Calculated properties

Q: What does DFT-PBEsol give for Br1 Cl2 Cs3 [No. 71] (under uniaxial strain of -3.6% in the [100] direction)?
A: The unit cell dimension a is 4.764 angstrom, the b lattice parameter is 7.023 angstrom, the c is 15.22 angstrom, the density is 3.584 g/cm³, the nearest-neighbor distance averaged over all atoms is 3.441 angstrom and the minimum first-shell distance around Br is 3.511 angstrom.

Task: estimate the DFT-PBEsol result for B1 Si1 Sn1 Ti6 [No. 174].
Answer: unit cell dimension a 6.903 angstrom, c 3.338 angstrom, density 5.363 g/cm³ and nearest-neighbor distance averaged over all atoms 2.496 angstrom

Q: What does DFT-PBEsol give for C2 Si1 Zr1 [No. 186]?
A: The unit cell dimension a is 3.285 angstrom, the c is 11.22 angstrom, the density is 4.539 g/cm³, the nearest-neighbor distance averaged over all atoms is 1.972 angstrom, the minimum first-shell distance around Si is 1.902 angstrom and the longest Si–neighbour distance in the first coordination sphere is 1.977 angstrom.

Task: estimate the PBE+D3(BJ) result for Hf3 S7 Se1 Zr1 [No. 8] (under uniaxial strain of -1.2% in the [010] direction).
Answer: unit cell dimension a 24.10 angstrom, b lattice parameter 3.578 angstrom, c 6.282 angstrom, density 5.913 g/cm³, nearest-neighbor distance averaged over all atoms 2.543 angstrom and minimum first-shell distance around Zr 2.536 angstrom

Q: What does DFT-r2SCAN give for As1 B1 Ga1 P1 [No. 156] (biaxially strained by -0.8% in the (0001) plane)?
A: The unit cell dimension a is 3.554 angstrom, the c is 6.089 angstrom, the density is 4.648 g/cm³, the nearest-neighbor distance averaged over all atoms is 2.155 angstrom, the minimum first-shell distance around P is 2.138 angstrom and the longest P–neighbour distance in the first coordination sphere is 2.335 angstrom.

In the lab, TiSi2 (Fddd) shows a = 4.8, b = 8.268, c = 8.552 Å (diffraction, on the paper's own axes). In the lab, unstrained TiSi2 (Fddd) shows a density of 4.1 g/cm³.
Q: What does DFT-PBEsol give for C54 titanium disilicide [No. 70] (under uniaxial strain of +2% in the [010] direction)?
A: The unit cell dimension a is 4.760 angstrom, the b lattice parameter is 8.356 angstrom, the c is 8.503 angstrom, the density is 4.087 g/cm³, the nearest-neighbor distance averaged over all atoms is 2.527 angstrom and the minimum first-shell distance around Si is 2.520 angstrom.

Q: What does DFT (LDA) give for N2 Nb1 Ta1 [No. 8] (under uniaxial strain of -1.2% in the [001] direction)?
A: The unit cell dimension a is 10.33 angstrom, the b lattice parameter is 5.764 angstrom, the c is 5.103 angstrom, the density is 11.38 g/cm³, the nearest-neighbor distance averaged over all atoms is 2.064 angstrom and the minimum first-shell distance around Nb is 2.024 angstrom.

Task: estimate the DFT-PBEsol result for Co1 Fe1 Ni1 Pt1 [No. 47] (biaxially strained by +2.4% in the (010) plane).
Answer: unit cell dimension a 3.670 angstrom, b lattice parameter 3.503 angstrom, c 3.773 angstrom, density 12.62 g/cm³, nearest-neighbor distance averaged over all atoms 2.537 angstrom and minimum first-shell distance around Co 2.537 angstrom